Simulation summary

According to r2SCAN, Sc3Sn in P63/mmc has a D_calc of 4.62 g/cm3, an energy above the lowest-energy combination of other phases of -8 meV per atom, a cohesive energy E_c of 4.35 eV/atom and a N(E_F) of 0.49 per eV per atom.
According to HSE06, Ca3WO6 in P21/c has a formation energy per atom of -2.85 eV/atom. In the lab, Ca3WO6 (P21/c) shows a formation enthalpy of -2930 kJ/mol (298 K, thermochemical tables).
At the r2SCAN level, a dilute W impurity in Hf3TiN in C2/m shows a W solution enthalpy of 0.71 eV, an E_sol(W) at the solubility limit of 0.94 eV and a change in supercell volume due to one W atom of -7.0 Å^3.
At the r2SCAN level, ScNbNi6 in P63/mmc shows a D_calc of 8.40 g/cm3, an energy above the lowest-energy combination of other phases of -29 meV per atom, a cohesive energy E_c of 5.17 eV/atom and a N(E_F) of 0.24 per eV per atom.
At the r²SCAN+rVV10 level, a (010) slab of CdZn3Ge4N8 in P1 shows a surface energy σ of 1.93 J m⁻².
According to r2SCAN, BaGd2MgO5 in P4/mbm has a mean atomic volume of 14.1 Å³/atom.
At the r²SCAN+rVV10 level, a (010) slab of AlTaO4 in P2/c shows an ionization potential (semilocal DFT) of 7.65 eV and a depth of the conduction band minimum below the vacuum level in semilocal DFT of 3.41 eV.
According to G₀W₀@r²SCAN (with r²SCAN's spin-orbit coupling added), Zn4TeSe3 in R3m has a calculated lowest direct G₀W₀ quasiparticle gap including SOC of 1.54 eV and a calculated minimum direct gap minus fundamental gap from G0W0 with spin-orbit coupling of 0.00 eV.
According to r2SCAN, a neutral Co monovacancy (V_Co) in FeCoSi2 in P21 has a total magnetic moment difference (cell with one vacancy minus perfect cell) of -1.07 μ_B.
According to an optimally tuned hybrid, Föppl-structure Li2O2 has a calculated energy gap of 6.94 eV. Experimentally, Li2O2 (P63/mmc) has an optical gap of 3.0 eV (powder, 295 K, UV/Vis diffuse reflectance).
According to HSE06, CsDyS2 in R-3m (remark: 4f levels left out) has a calculated minimum direct band gap of 3.61 eV and a calculated E_g (with SOC) of 2.93 eV.
According to r2SCAN, NdCuAg in C2/m has a bulk elastic modulus of 77 GPa.
At the r²SCAN+rVV10 level, WMo3Sb4O4F36 in P1 shows a mean atomic volume of 14.2 Å³/atom.
At the r2SCAN level, CsN3O4 in Pca21 shows a mean atomic volume of 16.4 Å³/atom.
According to the study of doping limits (r²SCAN, against HSE06's band edges), Al2CS in I-42d has an n-type doping limit below the conduction band minimum of -0.78 eV, a p-type dopability limit above the valence band edge of 1.16 eV and a lesser of the p-type doping limit above E_V and the n-type doping limit below E_C of -0.78 eV.
At the HSE06+D3 level, Au2SnSe2S in Cmc21 shows a formation energy per atom of -0.07 eV/atom.
According to r2SCAN, interstitial P (P_i) in MgZr4N5 in I4/m has a change in total cell magnetisation on addition of one phosphorus atom of 0.00 μ_B.
According to r2SCAN, ErMgAu in P-62m has a modulus of elasticity in shear of 26 GPa and an E-modulus of 70 GPa.
According to r²SCAN+rVV10, a (331) slab of LuB12 in Fm-3m has an E_vac − E_F of 4.10 eV. In experiments on LuB12 (phase not stated), the work function is 4.3 eV (compact sample, effective value at 1900 K, thermionic emission).
At the r2SCAN level, Hf2Sb3Te in Pnnm shows a net magnetic moment μ of 0.00 μB per atom.
According to r²SCAN+rVV10, InP3 in R-3m has a net magnetic moment μ of 0.00 μB per atom.
At the r²SCAN+rVV10 level, K2Pd3Se4 in Fddd shows a calculated energy gap of 0.90 eV.
At the r²SCAN+U level, Ge2VO6 in C2/c shows a net magnetic moment μ of 0.11 μB per atom.
According to r²SCAN+rVV10, Al5As3S3 in Pmm2 has a formation energy per atom of -0.87 eV/atom.
According to r²SCAN+rVV10, ReSb7As24Te48 in Cm has a modulus of elasticity in shear of 14 GPa and an E-modulus of 35 GPa.
At the r2SCAN level, the (110) surface of Ba3Bi2O6 in I4/mmm (remark: perhaps lowered by a distortion) shows a surface energy σ of 0.36 J m⁻².
According to r²SCAN+rVV10, CaIn2Bi in P4/mmm has a degree of elongation of the equilibrium particle shape of 1, a flatness of the equilibrium crystal habit of 1.145, an area-weighted mean surface energy from the Wulff construction of 0.60 J m⁻², a formation energy of a 5 nm nanoparticle of -0.329 eV/atom and an equilibrium crystal shape (ECS) sphericity Ψ of 0.93.
At the r2SCAN level, the (100) surface of Sc3Ge2 in P4/mbm shows an E_vac − E_F of 3.56 eV.
At the r2SCAN level, ScHf3N4 in P63/mmc (no spin) shows a D_calc of 11.47 g/cm3, a cohesive energy E_c of 7.23 eV/atom and a N(E_F) of 0.235 per eV per atom.
According to r2SCAN, the (110) surface of ZrMnIr in Imma has a surface energy σ of 2.29 J m⁻².
According to r²SCAN+U, scaled to measurement, olivine-type CaYGaO4 has a photoluminescence (PL) emission energy of divalent manganese from r2SCAN with a Hubbard U correction of 1.79 eV.
At the r²SCAN+rVV10 level, HgSnBi2 in Pmmn shows a net magnetic moment μ of 0.00 μB per atom.